| Formula | Space group | Theory | Average volume per atom [A^3/atom] | experiment |
|---|---|---|---|---|
| V2ZrMg2O6 | Pnma | r2SCAN+U | 10.8 | - |
| Al5Tl3O12 | Ia-3d | r²SCAN | 11.0 | - |
| Al2Tl2Hf8N5 | P-3m1 | GGA-PBEsol | 15.4 | - |
| nickel orthovanadate (Ni3V2O8) | P21/c | r2SCAN+U | 11.3 | Ni3V2O8 (Cmce): volume 10.74 Å³/atom (diffraction) |
| Be3Cd2Se5 | C2 | r2SCAN+rVV10 | 20.9 | - |
| NaLiNdCuOSeS | Pmmn | r2SCAN+rVV10 | 17.5 | - |
| Hg4Ra4As | P-3m1 | r2SCAN+D4 | 41.6 | - |
| Pt50Cs | I4/m | GGA-PBEsol | 15.3 | - |
| Pd15Te4 | P213 | r²SCAN | 16.6 | - |
| Na10TaGaP6 | Pc | r²SCAN | 21.6 | - |
| Ag6BiO11C | R3m | r2SCAN+rVV10 | 13.0 | - |
| GaIr3RhGe3 | Pm | GGA-PBEsol | 15.4 | - |
| Bi4Mo2O13 | P1 | r2SCAN+rVV10 | 14.4 | - |
| FeV2N3 | P-6m2 | r²SCAN | 8.5 | - |
| bismuth orthoarsenate (BiAsO4) | P21/m | r2SCAN+D4 | 14.6 | BiAsO4 (P21/c): volume 13.35 Å³/atom (diffraction) |
| Na22Sb7S31 | P1 | r²SCAN | 24.7 | - |
| Zn8Cd7GdGeTe7Se8 | R3m | r2SCAN+rVV10 | 28.2 | - |
| 9R-elemental silicon | R-3m | r²SCAN | 20.2 | Si (Fd-3m): volume 20.02 Å³/atom (diffraction) |
| Ta16Zn7CuO48 | C2/m | r2SCANh | 11.4 | - |
| NaGeB3O7 | Pna21 | r²SCAN | 11.9 | - |
| TiAlAcSrO6 | P4/nmm | r²SCAN | 11.7 | - |
| K2Si2H7 | R3 | r²SCAN | 16.4 | - |
| Sc6AsS5 | C2/m | r²SCAN | 18.1 | - |
| CuBiSe2 | Pnma | r²SCAN | 25.1 | - |